Computed values

trigonal Hf$_3$N$_4$Sc$_2$ (P$\bar{3}$m1, trigonal) / HSE06 / density of states within about 0.2 eV of the Fermi energy 0.219 states/eV per atom
trigonal Mo$_2$SeTe$_7$W$_2$ (P3m1, trigonal), +2% uniaxial strain along [1-100] / GLLB-SC / m$_h$* (harmonic average over directions) 1.421 m_e
delta-molybdenum mononitride (P6$_3$mc, hexagonal) / r2SCAN / volume per atom 10.0 A^3/atom [experimental value: volume = 10.01 Å³/atom (diffraction)]
Mg5HgS4Te2 (P3m1) / WC / volume per atom 26.3 A^3/atom
tetragonal Ba$_5$Hf$_4$O$_{13}$ (I4/mmm, tetragonal) / BLYP / computed smallest valence-to-conduction band gap at the same k-point 3.802 eV
tetragonal Pb$_4$Zr$_3$TiO$_{12}$ (PZT 75/25) (P4/mmm, tetragonal), at 2 GPa / AM05 / computed smallest valence-to-conduction band gap at the same k-point 1.725 eV
tetragonal Ag$_2$CdGeTe$_4$ (I$\bar{4}$2m, tetragonal), -4.5% uniaxial strain along [100] / PET-OMAD-S (machine-learned potential) / volume per atom 31.1 A^3/atom
Mn3Pt2Pd5 (P4/mmm) / optPBE-vdW / magnetic moment per atom 1.37 μB/atom
chalcopyrite zinc tin antimonide, +1.5% uniaxial strain along [100] / HISS / computed smallest valence-to-conduction band gap at the same k-point 0.833 eV / energy relative to the unstrained structure 1.232 meV per atom / axial stress under uniaxial loading (tensile positive) 0.853 GPa [experimental value: unstrained ZnSnSb2 (I-42d): band gap = 0.4 eV]
rhombohedral CsIF$_6$ (cesium hexafluoroiodate(V)) (R$\bar{3}$, rhombohedral) / rSCAN / computed E$_g$ 4.35 eV
tetragonal CuFe$_2$Ni$_9$ (P4/mmm, tetragonal) / EAM (force field) (remark: without LO-TO splitting) / maximum zone-center phonon frequency (no LO-TO splitting) 312 cm-1
monoclinic Ge$_3$La$_3$Ru$_2$ (C2/m, monoclinic), +1% biaxial strain in the (010) plane / r2SCAN / density of states within about 0.2 eV of the Fermi energy 0.457 states/eV per atom / energy relative to the unstrained structure 1.841 meV per atom / direction-averaged in-plane stress σ$_{ip}$ (positive for tension) 1.227 GPa
tetragonal LiNa$_2$SbTe$_4$ (I$\bar{4}$, tetragonal) / PBEsol / volume per atom 32.7 A^3/atom
rhombohedral Bi$_2$O$_6$PbSn (R3, rhombohedral) / MACE-MPA-0 (machine-learned potential) / lowest q = 0 optical phonon frequency ν$_{opt}$ (minus sign if imaginary) 35.75 cm-1
BiSe2 (P-1), at 4 GPa / r2SCAN+D3(BJ) (remark: doubtful) / CBM effective mass 0.15 m_e
trigonal F$_6$Li$_2$W (P312, trigonal) / MACE-MPA-0 (machine-learned potential) (remark: doubtful: it relaxed to a cell whose proportions differ from the given one's by over 8%; without LO-TO splitting) / maximum zone-center phonon frequency (no LO-TO splitting) 568 cm-1